LaAuSi [Pmma] by GGA-PBEsol -> average volume per atom 22.6 Å^3/atom
Fe2O7P2 [C2/m] by r²SCAN -> average volume per atom 11.0 Å^3/atom [measured: Fe2O7P2 (P21/c): volume = 11.11 Å³/atom (298 K, diffraction)]
Bi2Fr2Ga2O [C2/m] by BEEF-vdW -> average volume per atom 36.1 Å^3/atom
GaGeInN4Zn [Pm] by r²SCAN+SOC -> average volume per atom 12.4 Å^3/atom